ReTi2V9 (No. 65) by HSE03 -> volume 13.8 Å³/atom
LiAg9 (No. 123) by r2SCAN+SOC -> volume 17.0 Å³/atom
Sn3P4 (P-43m) by DFT (LDA) -> volume 23.4 Å³/atom
2H-YCuO2 (P63/mmc), -1.6% uniaxial strain along [0001] by MS-B86bl -> volume 15.6 Å³/atom
Lu2Ba3O7 (No. 139), under 12 GPa pressure by DFT-r2SCAN -> volume 15.2 Å³/atom
WNbSi2C4 (No. 156) by MACE-MPA-0 (machine-learned potential) -> volume 11.9 Å³/atom
SnCd2SiAs4 (No. 82) by DFT-PBEsol -> volume 25.7 Å³/atom
ZnNiLa2C (No. 123) by r2SCAN+rVV10 -> volume 20.9 Å³/atom
Ag3Co3SeS5 (Cm) by DFT-HSE06 -> volume 17.7 Å³/atom
Pb2Sn4Se5Te (P3m1) by MACE-MPA-0 (machine-learned potential) -> volume 29.3 Å³/atom
SiGe (No. 187), under 6 GPa pressure by DFT-PBEsol -> volume 19.9 Å³/atom
NiIr3Co (No. 8) by DFT-PBEsol -> volume 12.6 Å³/atom
4H-stannic sulfide by r2SCAN+rVV10 -> volume 23.1 Å³/atom
Y6P3TeS2 (C2/m) by DFT-PBEsol -> volume 22.5 Å³/atom
zinc tin nitride (No. 166) by PET-OMat-S (machine-learned potential) -> volume 11.6 Å³/atom
TiMoS3Se (P3m1) by r2SCAN+D3(BJ) -> volume 19.1 Å³/atom
rubidium tellurate (No. 121) by DFT-PBEsol -> volume 29.3 Å³/atom
CuRu2Sc3 (No. 65) by r2SCAN+rVV10 -> volume 16.3 Å³/atom
ZnMgSSe (No. 25) by MS0 -> volume 22.8 Å³/atom
Ta4Rh (I4/m) by DFT-HSE06 -> volume 17.1 Å³/atom
Ag3Rb2KSb2 (No. 166) by r2SCAN+D3(BJ) -> volume 32.2 Å³/atom
Au3Cs3P2 (No. 166) by MACE-MPA-0 (machine-learned potential) -> volume 35.8 Å³/atom
wurtzite BeO (P63mc) by DFT-r2SCAN -> volume 6.9 Å³/atom; vs measured: volume = 6.90 Å³/atom (diffraction)
W2NbZrN4 (No. 25) by DFT-r2SCAN -> volume 10.6 Å³/atom